With HSE06 hybrid DFT, we obtain for Zn$_3$Mg$_3$S$_2$TeSe$_3$ (space group Cm) a volume per atom of 25 A^3/atom.
With r2SCANh, we obtain for CsTlTiCl5Br (space group Imm2) a calculated band-gap energy of 2.9 eV.
Calculations on NiWTi$_2$ (space group P4/mmm) with SevenNet-l3i5 (machine-learned potential) yield a lowest ω$_{opt}$(Γ) (< 0 if imaginary) of 107.9 1/cm.
With DFT (PBEsol), we obtain for PbCaBa$_2$Se$_4$ (space group P2/m) a lowest ω$_{opt}$(Γ) (< 0 if imaginary) of 47.64 1/cm, a one-third of the trace of the high-frequency dielectric tensor of 7.101 and a static refractive index n(0) averaged over directions of 2.665.
Calculations on CuMgSrSi$_2$ (space group I$\bar{4}$m2) (with the lattice vectors of SrMgAuSi$_2$) with SG4 yield a N(E) within ~0.2 eV of E$_F$ of 0.237 states/eV per atom.
Calculations on SnRh$_2$Ba (space group R$\bar{3}$m) (+1.5% axial strain along [0001] at fixed cross-section) with DFT-LDA yield a N(E) within ~0.2 eV of E$_F$ of 0.735 states/eV per atom and a mean magnitude of the group velocity on the Fermi surface of 4.163 10⁵ m/s.
With HSE06 hybrid DFT, we obtain for B3PAsSb (space group P3m1) (+1.6% uniaxial strain along [0001], other dimensions held) a calculated band-gap energy of 1.0 eV.
Calculations on TaMgN$_2$ (space group R$\bar{3}$m) with r2SCAN meta-GGA yield a volume per atom of 10 A^3/atom.
With SevenNet-l3i5 (machine-learned potential), we obtain for marcasite-type OsP2 (space group Pnnm) a volume per atom of 15 A^3/atom. Experimentally, it has a volume of 14.64 Å³/atom (diffraction).
With mBEEF, we obtain for FeCo2GaC (space group P4/mmm) a N(E) within ~0.4 eV of E$_F$ of 0.532 states/eV per atom, a spin polarization P close to the Fermi level of -27.82 % and a largest atomic spin magnetic moment of 2.193 Bohr magnetons.
With AM05, we obtain for TcRbF$_6$ (space group Fm$\bar{3}$m) a bulk modulus B of 11 GPa.
With r2SCAN meta-GGA, we obtain for ordered ZnS$_{0.25}$Se$_{0.75}$ (space group I$\bar{4}$2m) (+1% [001] uniaxial strain) a lowest ω$_{opt}$(Γ) (< 0 if imaginary) of 75.70 1/cm, a one-third of the trace of the high-frequency dielectric tensor of 6.162, a static refractive index n(0) averaged over directions of 2.482 and a birefringence n$_∥$ − n$_⊥$ relative to the optic axis of 0.011.